1. ZrI₃ [Pmmn]: LAK calculated smallest direct gap 0.68 eV
2. CsDyCdSe₃ [Cmcm]: RPBE length of lattice vector a 4.370 Å, b 16.929 Å, lattice parameter c 11.391 Å; vs lab value: a = 4.242, b = 15.827, c = 11.083 Å (153 K, diffraction, on the paper's own axes)
3. rock-salt PbSe [Fm-3m]: r2SCAN (remark: of the electrons alone, at long wavelengths) refractive index 4.13, birefringence magnitude 0.000; vs lab value: refractive index = 4.54 (NaCl-type, at 6000 nm)
4. cubic BP: B3LYP electronic part of the relative permittivity (εel) 8.13; vs lab value: electronic permittivity = 8.2 (zinc-blende)
5. rutile CoF₂: PBE0 calculated smallest direct gap 5.87 eV
6. CrB-type HfPt: PBE0 average volume per atom 18.6 Å^3/atom; vs lab value: HfPt (Pm-3m): volume = 16.85 Å³/atom (diffraction)
7. YbB6 [Pm-3m]: r2SCAN0 average volume per atom 10.0 Å^3/atom
8. corundum-type V₂O₃ [R3̄c]: B3LYP calculated smallest direct gap 2.37 eV; vs lab value: V2O3 (monoclinic, C2/c): optical gap = 0.66 eV (low-temperature insulating phase)